Calculated properties

## La3AlO in Pm-3m, shear strain of +1.12% between the [110] and [001] directions
PET-MAD-S 1.6 (machine-learned potential) results
remark: without LO-TO splitting
highest optical phonon frequency at Γ: 323 cm^-1

## BiSeI in C2/m, on the lattice of BiSI
RS-DDH results
theoretical Eg^dir: 1.874 eV
measured: BiSeI (Pnma): smallest direct gap 1.39 eV (film, room-temperature photoluminescence peak)

## Li3As in P63/mmc
HSE06 hybrid DFT results
theoretical band gap: 1.19 eV

## CdHg2ZnTeS3 in Cm
MACE-MPA-0 (machine-learned potential) results
transverse acoustic velocity vT in polycrystalline form: 1.577 km/s
ΘD (elastic): 174.9 K

## In7Pb2 in P-31m
PET-OMAD-S (machine-learned potential) results
cell volume per atom: 26.7 Å^3/atom

## AgCd2BO4 in I-42m, in the AgZn2BO4 lattice
HSE12 results
theoretical Eg^dir: 3.143 eV

## ZrSn2O6 in P-31m
r2SCAN meta-GGA results
me*: 0.40 m_e

## MgLa2Zn in Fm-3m
MS0 results
average DOS within approximately ±0.2 eV of the Fermi level: 0.936 states/eV per atom
⟨vF⟩: 3.657 10⁵ m/s

## Sc2PBi in P63/mmc
HSE06 hybrid DFT results
average DOS within approximately ±0.2 eV of the Fermi level: 0.261 states/eV per atom
G_Hill: 47.62 GPa
Hill-averaged Young's modulus: 119.7 GPa
elastic stiffness constant C11: 126.4 GPa
elastic stiffness constant C12: 47.65 GPa
elastic stiffness constant C13: 63.75 GPa

## Mn2CoGa in F-43m, +0.8% biaxial strain parallel to (111)
DFT (PBEsol) results
remark: doubtful
cell volume per atom: 11.5 Å^3/atom

## SrNi2As2 in I4/mmm
r2SCAN meta-GGA results
average DOS within approximately ±0.2 eV of the Fermi level: 0.618 states/eV per atom
unscreened plasma energy averaged over polarisation directions: 4.424 eV
ħω_p,ab: 4.927 eV
ωp ∥ c: 3.186 eV
(ρλ)_avg over directions: 12.07 10⁻¹⁶ Ω m²
in-plane ρλ product: 9.801 10⁻¹⁶ Ω m²

## Ca2Al4SeS7 in Pm
r2SCAN meta-GGA results
orientationally averaged effective hole mass (harmonic average): 0.761 m_e
highest zone-center phonon frequency of the computed cell: 519.0 cm^-1
CaAl2Se4–CaAl2S4 mixing energy (Cccm endmembers as reference): 4.669 meV per atom

## Au5Cu in Pmmm
PET-MAD-S 1.6 (machine-learned potential) results
heat of formation: -0.02 eV/atom

## WRu3Cu2 in P4/mmm
PET-OMAD-S (machine-learned potential) results
cell volume per atom: 13.2 Å^3/atom

## TaRuBi in F-43m
RPA@r2SCAN results
heat of formation: -0.08 eV/atom

## MoCuZn in P4mm
r2SCAN meta-GGA results
cell volume per atom: 13.6 Å^3/atom

## ScGaAlN3 in I4mm, +4.5% biaxial (110) strain at constant perpendicular cell length
PBE0 results
theoretical band gap: 2.84 eV

## Cs2BaCl4 in I4/mmm
PBEsol+D3 results
remark: doubtful
orientationally averaged effective hole mass (harmonic average): 2.646 m_e

## Mo2W3N5 in P-6m2
MS-PBEl results
remark: doubtful: it includes the strain energy of another functional's geometry
heat of formation: -0.01 eV/atom

## TaTiW6 in Cmmm
r2SCAN+SOC results
average DOS within approximately ±0.2 eV of the Fermi level: 0.572 states/eV per atom

## AlSiS3 in C2/m
LMBJ results
orientationally averaged effective hole mass (harmonic average): 1.079 m_e

## Be4CdTe5 in I-4m2, uniaxial strain ε = +1.6% along [001]
GFN1-xTB (tight binding) results
minimum optical phonon frequency ω_min at the Γ point (imaginary modes negative): 47.38 cm^-1

## BaCaPBr in R-3m
DFT-LDA results
me*: 0.66 m_e

## CsAgS in P-6m2
MACE-MPA-0 (machine-learned potential) results
elastic stiffness constant C44: 6.90 GPa
νH: 0.302
longitudinal sound velocity vl (polycrystalline): 2.904 km/s
transverse acoustic velocity vT in polycrystalline form: 1.548 km/s
ΘD (elastic): 164.7 K

## TiAuGa in F-43m
r2SCAN meta-GGA results
heat of formation: -0.48 eV/atom

## CoPdSi in P4/nmm
BEEF-vdW results
theoretical band gap: 0.00 eV

## SrCaHf2N4 in P4mm
LC-ωPBE results
theoretical band gap: 7.74 eV

## S in Cmme, at 0.5 GPa
rVV10 results
cell volume per atom: 23.7 Å^3/atom
measured: S (Fddd) at ambient pressure: volume 25.32 Å³/atom (diffraction)

## NbPt2 in Immm, +1.6% biaxial strain in the (001) plane, other dimensions held
SOGGA11 results
remark: without LO-TO splitting
highest optical phonon frequency at Γ: 162 cm^-1

## MgY3GaSi in I4/mmm
MS-B86bl results
average DOS within approximately ±0.4 eV of the Fermi level: 0.672 states/eV per atom
MgY3Ga2–MgY3Si2 mixing energy (P4/mmm endmembers as reference): 4.388 meV per atom

## BaSrPd2As2 in P-3m1
optB88-vdW results
cell volume per atom: 25.1 Å^3/atom

## TaRh in P21/m
DFT (PBEsol) results
unit cell dimension a: 2.809 Å
cell parameter along the b axis: 4.565 Å
cell length c: 4.866 Å
density: 15.18 g/cm³
⟨dNN⟩: 2.616 Å
mean Ta–neighbor distance (12 nearest neighbors): 2.826 Å